L12 Mn3Ir in Pm-3m
functional: r2SCAN, corrected for spin-orbit coupling
enthalpy of formation: -0.4 eV/atom

sulvanite-type Cu3NbSe4
functional: r2SCAN-L
computed smallest direct band-gap energy E_g,dir: 1.86 eV
experimental value: smallest direct gap 2.45 eV (powder, optical absorption)

SmRh2 in Fd-3m, cubic
functional: PET-OMat (a learned potential that was trained on PBE), at its own relaxed structure and not DFT's
atomic volume: 18 Å³/atom
experimental value: volume 17.86 Å³/atom (diffraction)

luberoite (Pt5Se4)
functional: optB88-vdW
lattice parameter a: 6.684 Å
lattice constant b: 4.691 Å
cell parameter along the c axis: 11.330 Å
β: 101.47 degrees
experimental value: a = 6.584, b = 4.602, c = 11.1 Å (single crystal, X-ray diffraction, on the paper's own axes)

CsSbSe2 in P2_1/c, monoclinic
functional: r2SCAN-L
atomic volume: 37 Å³/atom
experimental value: volume 35.65 Å³/atom (diffraction)

CoF2 in P4_2/mnm, tetragonal
functional: r2SCAN+U
bulk modulus K: 116 GPa
experimental value: bulk modulus 110.41 GPa (rutile, 298 K, adiabatic, Hill average from single-crystal elastic constants, ultrasonic pulse)

β-PbF2
functional: HSE06 hybrid DFT
ε_inf: 3.02
experimental value: electronic permittivity 2.9 (fluorite, approximate value)

CoTiO3 in R-3
functional: PBE0
enthalpy of formation: -2.6 eV/atom
experimental value: formation enthalpy -1207 kJ/mol (298 K)

CsCl-type LaAg
functional: HSE06 hybrid DFT
enthalpy of formation: -0.3 eV/atom

alpha-CaSiN2, using the r²SCAN-relaxed structure
functional: CAM-B3LYP
computed VBM–CBM gap: 7.8 eV
experimental value: optical gap 4.16 eV (orthorhombic, powder, diffuse reflection spectrum)

Ba2V4Te3O18 in C2/c
functional: r2SCAN meta-GGA
computed smallest direct band-gap energy E_g,dir: 3.22 eV

SrGa2O4 in P21/c
functional: HSE06 hybrid DFT
remark: of the electrons alone, at long wavelengths
refraction index: 1.74
birefringence: 0.0386

CaMg2Bi2 in P-3m1, trigonal
functional: DFT (PBEsol)
enthalpy of formation: -0.6 eV/atom

zinc-blende CdSe in F-43m
functional: r2SCAN+D4
bulk modulus K: 53 GPa
experimental value: CdSe (P63mc): bulk modulus 55 GPa

cubic perovskite KMnF3
functional: r2SCAN meta-GGA
single-crystal elastic constant C33: 127 GPa
single-crystal elastic constant C44: 26.0 GPa
single-crystal elastic constant C66: 26.0 GPa
experimental value: C44 27.27 GPa (perovskite, 293 K, sound velocity)

orthopyroxene-type MnGeO3
functional: LAK
computed smallest direct band-gap energy E_g,dir: 1.25 eV

PbBi2S4 in Pnma, orthorhombic
functional: optB88-vdW
bulk modulus K: 47 GPa
experimental value: bulk modulus 43.9 GPa (galenobismutite, single crystal, single-crystal X-ray diffraction)

KCu4AsS4 in P2_1, monoclinic
functional: r2SCANh
computed VBM–CBM gap: 2.2 eV

CuN3 in I41/a, on the r2SCAN structure
functional: DFT (PBEsol)
remark: on the structure from r²SCAN, of the electrons alone, at long wavelengths
refraction index: 2.45
birefringence: 1.01

type-IX clathrate Ba6Ge25
functional: DFT (PBE)
lattice parameter a: 14.790 Å
experimental value: a = 14.563 Å (298 K, XRD)

gamma-CuBr in F-43m
functional: r2SCAN+rVV10
zone-center transverse-optic mode frequency ω_TO: 141 1/cm
experimental value: zone-centre TO phonon 125 cm⁻¹ (zincblende)

CsErZnTe3 in Cmcm, orthorhombic
functional: vdW-DF3-opt2
lattice parameter a: 4.350 Å
lattice constant b: 16.647 Å
cell parameter along the c axis: 11.509 Å
experimental value: a = 4.36, b = 16.706, c = 11.534 Å (153 K, diffraction, on the paper's own axes)

RbTiO(PO4) in Pna2_1, orthorhombic
functional: r2SCAN+rVV10
cohesion energy: 5.83 eV/atom

cubic Laves phase GdIr2
functional: r2SCAN meta-GGA
enthalpy of formation: -0.8 eV/atom
experimental value: formation enthalpy -210 kJ/mol (powder, direct synthesis calorimetry)

β-LiGaO2
functional: vdW-DF3-opt2
single-crystal elastic constant C33: 158 GPa
single-crystal elastic constant C44: 48.6 GPa
single-crystal elastic constant C66: 50.3 GPa

zinc-blende CdTe in F-43m
functional: PBEsol, at 300 K with vibrations, on the crystal relaxed again in that
atomic volume: 34 Å³/atom
experimental value: volume 34.01 Å³/atom (diffraction)

trippkeite (CuAs2O4)
functional: optB88-vdW
net magnetization: 0.1 μ_B/atom
experimental value: saturation moment per atom 0.15 μB (tetragonal trippkeite (schafarzikite type), 1.85 K, SQUID magnetization)

orthorhombic GeS
functional: SCAN
enthalpy of formation: -0.3 eV/atom
experimental value: formation enthalpy -69 kJ/mol (orthorhombic)

CuHg(SeO3)2 in P21/c, on the r2SCAN structure
functional: HSE06 hybrid DFT
computed smallest direct band-gap energy E_g,dir: 3.86 eV

thio-LISICON Li4GeS4
functional: PBE0
atomic volume: 19 Å³/atom
experimental value: volume 18.59 Å³/atom (diffraction)

kyawthuite (BiSbO4)
functional: B3LYP
remark: of the electrons alone, at long wavelengths
refraction index: 2.16
birefringence: 0.142

Ru2VGe in Fm-3m
functional: vdW-DF-cx
remark: in its own antiferromagnetic order
net magnetization: 0.0 μ_B/atom